DFT results

According to LAK, tetragonal Mn2O5Sr2 (P4/mmm, #123) (spins alternating (100) planes) has a density of states within about 0.2 eV of the Fermi level of 0.098 states/eV per atom and a largest spin moment on one atom of 3.146 μB. Measurements on Mn2O5Sr2 (Pbam) find an ordered moment of 3.44 μB (for Mn, 20 K, neutron powder diffraction).

At the PBE+D3(BJ) level, monoclinic O3PbZn (C2/m, #12) shows a volume of 13.9 Å³/atom.

At the PBE level, Mo3Fe3GaGe (Pm) shows a magnetic moment of 0.78 μB/atom.

According to r2SCAN, hexagonal O4VW (P-6m2, #187) has a density of states within about 0.2 eV of the Fermi level of 0.216 states/eV per atom, a spin polarisation near the Fermi level of -58.36 % and a largest spin moment on one atom of 0.792 μB.